GdAu2In (Fm-3m): calculated and measured properties

Volume: calculated: SevenNet-l3i5 (machine-learned potential) 21.98 Å³/atom; DFT-PBEsol 20.77 Å³/atom; DFT-r2SCAN 21.4 Å³/atom; DFT-PBE 22.01 Å³/atom | measured: 20.89 Å³/atom (diffraction)
Lattice constant a: calculated: DFT-PBEsol 6.926 Å | measured: 6.94 Å (Heusler type, 298 K, cubic cell doubled relative to CsCl cell)